First-principles data

LiO3Ta (R3c, no. 161), 12 GPa
functional: GGA-PBEsol
volume per atom: 9.7 Å³/atom
measured: LiO3Ta (R3c) at ambient pressure: volume 10.57 Å³/atom (293 K, diffraction)

MgN2Si (P3m1, no. 156)
functional: vdW-DF-C09
volume per atom: 11.1 Å³/atom